With PBEsol, we obtain for ordered Hf0.5Ti2.5Ga2 [P4/m, No. 83] a cell volume per atom of 16.3 Å3/atom.

Calculations on MgZnW2O8 [P2] with PBEsol yield a cell volume per atom of 11.0 Å3/atom.

Calculations on Ti2BiAs [R-3m] with LDA yield a cell volume per atom of 19.0 Å3/atom.

As measured, ScCu (Pm-3m) has a volume of 17.26 Å³/atom (diffraction). With r2SCAN, we obtain for CsCl-type ScCu a cell volume per atom of 17.0 Å3/atom.

In the lab, unstrained Li2O (Fm-3m) shows a volume of 8.22 Å³/atom (diffraction). With r2SCAN, we obtain for anticotunnite Li2O (+1.5% biaxial strain in the (100) plane) a cell volume per atom of 7.8 Å3/atom.

Calculations on Cu2TiSe2Te [Imm2, No. 44] (+3% biaxial strain in the (001) plane) with HSE06 yield a cell volume per atom of 24.2 Å3/atom.

Calculations on Rb2SiSb2 [Ibam, No. 72] with MACE-MPA-0 (machine-learned potential) yield a cell volume per atom of 39.6 Å3/atom.

Calculations on MgAg2SiTe4 [I-42m] (-0.5% uniaxial strain along [110]) with PET-OMAD-S (machine-learned potential) yield a cell volume per atom of 30.5 Å3/atom.

Calculations on ZrRuMnAl [F-43m] (+1.6% uniaxial strain along [001]) with PET-OMat-S (machine-learned potential) yield a cell volume per atom of 15.3 Å3/atom.

With PBEsol, we obtain for Al2GeS [I-42d, No. 122] (at 2 GPa) a cell volume per atom of 21.3 Å3/atom.

With vdW-DF2, we obtain for intermetallic Nb8Cu [I4/mmm, No. 139] a cell volume per atom of 18.7 Å3/atom.

Calculations on intermetallic Fe4Co3 [I4/mmm, No. 139] (at 4 GPa) with MEAM (force field) yield a cell volume per atom of 11.5 Å3/atom.